Simulation summary

When LiAlS2 (space group Pmmm) is calculated with HSE06@PBE, the calculated band gap is 1.5 eV.
We ran HSE06 hybrid DFT on AlGaPSb (space group Pmm2, orthorhombic) (remark: doubtful: the step to a band edge, which was taken from another method's bands, may not hold here) and found that its calculated band gap is 1.0 eV.
We ran HSE06 hybrid DFT on zinc-blende InP (space group F-43m) (-1% uniaxial strain along [111]) and found that its calculated band gap is 1.3 eV. In experiments on unstrained InP (cubic (-43m), F-43m), the band gap is 1.35 eV.
When Sr2HfSnO6 (space group Fm-3m) is calculated with HSE06@PBE, the calculated band gap is 5.9 eV.
When Ti₂ZrPb₃O₉ (space group P4mm, tetragonal) ((100)-plane biaxial strain: +2.4%) is calculated with DFT-LDA, the calculated band gap is 1.7 eV.
We ran GW (G0W0@PBE) on SrTiO3 (space group P4/mbm) and found that its calculated band gap is 3.3 eV. Experimentally, SrTiO3 (perovskite, Pm-3m) has a band gap of 3.3 eV.
We ran HSE06@PBE on Zr3Si3N8 (space group R3) (+0.8% uniaxial strain along [0001]) and found that its calculated band gap is 3.8 eV.
We ran LDA (VWN) on Sn₆CuAg₅ (space group P3̄m1, trigonal) and found that its calculated band gap is 0.0 eV.